{"compound": "TiWN2", "space_group": "Pmmn", "method": "DFT-HSE06", "density of states within about 0.2 eV of the Fermi level [states/eV per atom]": 0.080}
{"compound": "Al5NP3As", "space_group": "R3m", "method": "DFT-HSE06", "theoretical smallest direct gap [eV]": 0.711, "hole mass (harmonic mean over directions) [m_e]": 0.358}
{"compound": "HfZr2S2Se4", "space_group": "P3m1", "method": "rVV10", "elastic constant C13 [GPa]": 11.60, "elastic constant C33 [GPa]": 43.38, "elastic constant C44 [GPa]": 10.58, "Poisson's ratio (Hill average)": 0.240}
{"compound": "cubic HfAuAl", "space_group": "F-43m, #216", "system": "biaxial ε_∥ = -0.5%, (001) plane", "method": "DFT-HSE06", "theoretical band gap [eV]": 0.9}
{"compound": "tetragonal Ag2CuAuGa8", "space_group": "I4/mmm, #139", "method": "BEEF-vdW", "density of states within about 0.4 eV of the Fermi level [states/eV per atom]": 0.347}
{"compound": "trigonal Sc5AlN6", "space_group": "P-3m1, #164", "method": "DFT-HSE06", "theoretical band gap [eV]": 1.1}
{"compound": "triclinic Mg2V2O7", "space_group": "P-1, #2", "system": "-0.8% strain applied along the [100] axis", "method": "DFT-r2SCAN", "lattice constant a [Å]": 4.892, "lattice constant b [Å]": 5.419, "lattice constant c [Å]": 10.62, "density [g/cm³]": 3.291, "mean distance to the nearest neighbour [Å]": 1.756, "shortest distance from Mg to its first shell of neighbours [Å]": 1.984, "lab value": "Mg2V2O7 (P-1): a = 4.928, b = 5.416, c = 10.67 Å (powder X-ray diffraction, on the paper's own axes); unstrained Mg2V2O7 (triclinic, P-1): density 3.1 g/cm³"}
{"compound": "orthorhombic Sc7InN8", "space_group": "Cmmm, #65", "method": "PET-OMat-S (machine-learned potential)", "shear modulus (Hill average) [GPa]": 136.8, "Young's modulus (Hill average) [GPa]": 330.6, "Poisson's ratio (Hill average)": 0.208, "longitudinal speed of sound in a polycrystal [km/s]": 8.796, "transverse speed of sound in a polycrystal [km/s]": 5.339, "elastic Debye temperature [K]": 773.5}
{"compound": "InAl3As2Sb2", "space_group": "R3m", "system": "-1.5% biaxial strain in the (0001) plane", "method": "DFT-r2SCAN", "volume [Å³/atom]": 27}
{"compound": "trigonal Ga8N5P3", "space_group": "P3m1, #156", "method": "HISS", "theoretical band gap [eV]": 0.0}
{"compound": "orthorhombic W2CoNi", "space_group": "Pmm2, #25", "method": "DFT-HSE06", "lowest optical phonon at the zone centre (negative if imaginary) [cm⁻¹]": 69.73}
{"compound": "rhombohedral Si3H12GaN", "space_group": "R3m, #160", "method": "r2SCAN+D3(BJ)", "volume [Å³/atom]": 12}
{"compound": "cubic LaH2", "system": "biaxial ε_∥ = +1%, (110) plane", "method": "DFT-HSE06", "theoretical band gap [eV]": 0.0, "lab value": "unstrained LaH2 (Fm-3m): band gap 0 eV (a metal, no gap)"}
{"compound": "cubic Hf3N4", "space_group": "I-43d", "method": "DFT-HSE06", "remark": "doubtful: it includes the strain energy of another functional's geometry", "energy of formation [eV/atom]": -1.8}
{"compound": "Cs2SrCaBr6", "space_group": "Fm-3m", "method": "DFT-PBEsol", "remark": "without LO-TO splitting", "top optical phonon [cm-1]": 211}
{"compound": "TiSi2-type TiGe2", "system": "biaxial ε_∥ = -1%, (001) plane", "method": "DFT-PBEsol", "volume [Å³/atom]": 15, "lab value": "unstrained TiGe2 (Fddd): volume 15.97 Å³/atom (diffraction)"}